{"formula": "CsRbNaAs", "sg": "P6_3mc, hexagonal", "case": "at p = 4 GPa", "xc": "TASK", "effective mass of electrons [m₀]": 0.30}
{"formula": "Co4AgPd", "sg": "P4/mmm", "xc": "mBEEF", "volume per atom [Å^3/atom]": 12.8}
{"formula": "iridium (Ir)", "case": "under biaxial strain of +1.5% in the (110) plane", "xc": "MEAM (force field)", "ΔE vs. the undeformed cell [meV/atom]": 14.99, "average of the two in-plane principal stresses (tension taken as positive) [GPa]": 11.03}
{"formula": "BaPbSn2O6", "sg": "Amm2, orthorhombic", "xc": "DFT (PBEsol)", "remark": "without LO-TO splitting", "ω_max(Γ) [1/cm]": 722}
{"formula": "CoAg3", "sg": "Pm-3m, cubic", "xc": "EAM (force field)", "remark": "without LO-TO splitting", "ω_max(Γ) [1/cm]": 200}
{"formula": "ordered AlAs0.5Sb0.5", "sg": "R3m, rhombohedral", "xc": "DFT (PBEsol)", "lowest q = 0 optical phonon frequency ν_opt (minus sign if imaginary) [1/cm]": 41.99}
{"formula": "Au3Mg", "sg": "I4/mmm", "case": "+2% uniaxial strain along [001]", "xc": "EAM (force field)", "volume per atom [Å^3/atom]": 17.6, "observed": "unstrained Au3Mg (Cmcm): volume = 16.92 Å³/atom (diffraction)"}
{"formula": "gallium(II) sulfide (GaS)", "sg": "Pnnm, orthorhombic", "case": "input structure in space group 58, Pnnm", "xc": "DFT (PBEsol)", "remark": "doubtful", "calculated minimum direct band gap [eV]": 2.157, "observed": "GaS (P63/mmc): smallest direct gap = 2.8 eV (298 K, approximate one-photon absorption edge)"}